Calculated properties

In$_3$AuP$_2$Te$_2$ (P$\bar{4}$m2) by GGA-PBEsol -> formation energy per atom -0.16 eV atom⁻¹
Cd$_2$Pd (P$\bar{3}$m1) by HSE -> formation energy per atom -0.28 eV atom⁻¹
Au$_2$Ni (I4/mmm) by BEEF-vdW -> formation energy per atom 0.07 eV atom⁻¹
TiNi2In (Fm-3m) by r2SCAN+rVV10 (remark: doubtful: it includes the strain energy of another functional's geometry) -> formation energy per atom -0.39 eV atom⁻¹ [experiment: formation enthalpy = -114 kJ/mol, or -0.295 eV per atom (by high-temperature direct reaction calorimetry)]
Cu2GaBTe4 (I-4) by PET-MAD-S 1.6 (machine-learned potential) -> formation energy per atom -0.12 eV atom⁻¹
Al$_4$In$_3$Sb$_7$ (R3m) by PET-OMAD-S (machine-learned potential) -> formation energy per atom -0.09 eV atom⁻¹
CaAl$_2$O$_4$ (calcium monoaluminate) (Fd$\bar{3}$m) by GGA-PBEsol -> formation energy per atom -3.00 eV atom⁻¹ [experiment: CaAl2O4 (P21/c): formation enthalpy = -556.18 kcal/mol, or -3.4455 eV/atom (298 K)]
NbCuO$_3$ (C2/m) by r2SCAN+D3(BJ) -> formation energy per atom -2.12 eV atom⁻¹
CaK$_2$I$_2$Br$_2$ (Cm) by GGA-PBEsol -> formation energy per atom -1.85 eV atom⁻¹
MgGeAs$_2$ (magnesium germanium diarsenide) (Pna2$_1$) by LDA -> formation energy per atom -0.24 eV atom⁻¹
Al$_2$In$_3$NAs$_4$ (R3m) by HSE (remark: doubtful: it includes the strain energy of another functional's geometry) -> formation energy per atom -0.31 eV atom⁻¹
Rb$_3$HCl$_2$ (P$\bar{3}$m1) by RPA@r2SCAN -> formation energy per atom -1.58 eV atom⁻¹
ZrTaMo2Ge2 (P4mm) by optB86b-vdW (remark: doubtful: it includes the strain energy of another functional's geometry) -> formation energy per atom -0.35 eV atom⁻¹
Cd2Zn2Se3Te (Pm) by HSE -> formation energy per atom -0.75 eV atom⁻¹
Sn$_3$TaS$_5$Te$_3$ (Pm) by r²SCAN (remark: doubtful: it includes the strain energy of another functional's geometry) -> formation energy per atom -0.46 eV atom⁻¹
δ-CsPbI3 (Pnma) by AM05 (remark: doubtful: it includes the strain energy of another functional's geometry) -> formation energy per atom -1.10 eV atom⁻¹ [experiment: formation enthalpy = -1.117 eV/atom (solution calorimetry in DMSO)]